crystal & symmetry & system & functional & remark & result & lab value \\
\hline
L12 LuAl3 & Pm-3m & - & DFT-r2SCAN & - & phonon-limited resistivity at 300 K along the most conductive direction (r2SCAN) 6.98 micro-ohm cm; resistivity ratio of the least conductive to the most conductive direction at the r2SCAN level 1; phonon-limited electrical resistivity at 77 K from the Ziman formula 0.75 micro-ohm cm; phonon-limited temperature coefficient of resistivity α (r2SCAN, 300 K) 0.39 % per K; electron transport lifetime τ$_{tr}$ at 300 K (Drude model, r2SCAN) 18.2 fs; unscreened plasma frequency ω$_{p}$ from the r²SCAN functional 6.21 eV & - \\
Zr$_{2}$ReTc$_{3}$ & P6$_{3}$/mmc & - & DFT-r2SCAN & - & average volume per atom 17 Å³/atom & - \\
Mg$_{2}$Ni$_{3}$Sn$_{2}$ & R3m & - & DFT-r2SCAN & - & average volume per atom 16 Å³/atom & - \\
Li$_{6}$Ir$_{7}$Al$_{16}$ & Fm-3m & - & DFT-r2SCAN & - & volumetric mass density 6.74 g/cm^3; E$_{hull}$ (compound itself excluded from the hull) -15 meV atom⁻¹; cohesive energy 4.80 eV per atom; total DOS at the Fermi energy 0.32 per eV per atom & - \\
Ta$_{3}$W$_{5}$ReRu & P4mm & - & DFT-r2SCAN & - & formation energy per atom -0.2 eV per atom & - \\
cubic antiperovskite Ca3GeO & Pm-3m & - & DFT-r2SCAN & - & average volume per atom 21 Å³/atom & volume = 21.14 Å³/atom (diffraction) \\
Bi$_{2}$TeO$_{4}$Br$_{2}$ & I4/mmm & - & r²SCAN+rVV10 & without LO-TO splitting & top zone-centre optical mode 538 cm-1 & - \\
calcium diazide & C2/m & - & DFT-r2SCAN & - & average volume per atom 14 Å³/atom & - \\
InSiTe$_{3}$ & P-31m & - & r²SCAN+rVV10 & - & formation energy per atom -0.3 eV per atom & - \\
LiAuGe & F-43m & - & DFT-PBEsol & - & logarithmically averaged phonon energy ħω_log 8.3 meV; clean-limit London penetration depth 35 nm; superconducting coherence length in the clean limit 351 nm; superconducting gap variation over the Fermi surface 11 %; λ$_{ep}$⟨(ħω)²⟩ 164 meV² & - \\
GaC$_{2}$N$_{3}$ & Cmcm & - & optB86b-vdW & - & average volume per atom 15 Å³/atom & - \\
PdGaO2 & R-3m & wavelength: 633, thickness: 10 & r²SCAN+rVV10, from the optical spectrum & - & ħω_p (Drude) 3.94 eV & - \\
Zr$_{2}$Ta$_{5}$In & P4/mmm & - & DFT-r2SCAN & - & formation energy per atom -0.1 eV per atom & - \\
BaAuSi$_{3}$ & I4mm & - & DFT-r2SCAN & - & volumetric mass density 6.74 g/cm^3; E$_{hull}$ (compound itself excluded from the hull) 65 meV atom⁻¹; cohesive energy 4.28 eV per atom; total DOS at the Fermi energy 0.23 per eV per atom & - \\
Y$_{4}$Sn$_{3}$Si & Amm2 & - & DFT-PBEsol & - & logarithmically averaged phonon energy ħω_log 14.7 meV; λ$_{ep}$⟨(ħω)²⟩ 88 meV² & - \\
MgSnO3 & R3c & - & a calculation of effective masses (r²SCAN on HSE06's structure, without spin-orbit coupling) & - & ⟨m$_{h}$*⟩ 2.96 m₀; electron density-of-states effective mass 0.33 m₀; m*$_{e}$ along the lightest axis 0.32 m₀; effective electron mass m$_{n}$* in the direction of largest mass 0.34 m₀; energy separation to the next conduction band at the CBM 4.02 eV; DOS effective mass m$_{d}$* for holes 9.31 m₀ & - \\